DFT results

AlIn₄Sb₂As₃ in No. 5 | PET-MAD-S 1.6 (machine-learned potential) | ΔEf: -0.3 eV per atom
dhcp aluminum, +3% equibiaxial strain in (0001) | EAM (force field) | volume per atom: 17 A^3/atom; vs observed: unstrained Al (Fm-3m): volume 16.41 Å³/atom (diffraction)
Nb₂PAsS₆ in No. 8 | PBE+D3(BJ) | crystal density: 4.104 g/cm³ | average nearest-neighbor distance: 2.217 Å | lattice parameter along the a axis: 5.711 Å | cell parameter along the b axis: 11.22 Å | lattice constant c: 6.430 Å | interaxial angle β in the conventional cell: 108.0 °
NiCuZn2 in Pmmm, -1.2% biaxial strain in the (010) plane | vdW-DF-cx | volume per atom: 12 A^3/atom
α-CdSO4 in Pmn21, +3% biaxial strain in the (001) plane | r2SCAN | elastic strain energy: 9.310 meV atom⁻¹ | mean in-plane stress σ∥ (positive = tensile): 3.968 GPa
Cu₂La in No. 191 | PBEsol | volume per atom: 20 A^3/atom; vs observed: volume 20.76 Å³/atom (diffraction)
Co₃W₆V₃C₂ in No. 44 | PBE | lattice parameter along the a axis: 7.915 Å | cell parameter along the b axis: 7.962 Å | lattice constant c: 11.26 Å
FeZnLaO₄ in No. 160 | PBEsol | ΔEf: -2.1 eV per atom
Al₃Ga₃PAs₅ in No. 156 | PET-OMat-S+D3(BJ) (machine-learned potential) | ΔEf: -0.4 eV per atom
TiWO₄ in No. 65, +1% axial strain in the [010] direction | PET-MAD-S 1.6 (machine-learned potential) | elastic strain energy: 1.441 meV atom⁻¹ | σ_uniaxial (tensile > 0): 4.256 GPa
NbInS₂Se₂ in No. 6, +0.75% axial strain in the [001] direction | PBE+rVV10L | density of states N(E) averaged over approximately EF ± 0.2 eV: 0.255 states/eV per atom
MoW in No. 65, -1.5% equibiaxial strain in (001) | PBEsol | longest Mo bond length in the first coordination shell: 2.733 Å | ε⊥ (normal to the (001) plane): 1.338 %
SnGeSi₂O₈ in No. 35 | PBE+rVV10L | volume per atom: 9 A^3/atom
w-boron nitride | MS2 | computed bandgap energy: 5.7 eV; vs observed: BN (hexagonal, P63/mmc): band gap 6.0 eV
Sn₂Ti₄CN in No. 164 | PET-OMat-S (machine-learned potential) | K0: 132 GPa
RuHfSr₂O₆ in No. 123 | HSEsol (remark: doubtful) | magnetic moment per atom: 0.2 μ_B/atom